DFT results

NaNbS2 in P63/mmc (+3% biaxial strain in the (11-20) plane) was studied in PBEsol, where its unit-cell edge length a equals 3.440 Å, its c equals 14.61 Å, its crystallographic density Dx equals 4.083 g/cm^3, its average nearest-neighbor distance equals 2.587 Å, its shortest bond length from Nb to its first coordination sphere equals 2.491 Å and its first-shell Nb bond distance (max.) equals 2.523 Å. Measurements on unstrained NaNbS2 (P63/mmc) find a = 3.366, c = 14.52 Å (diffraction).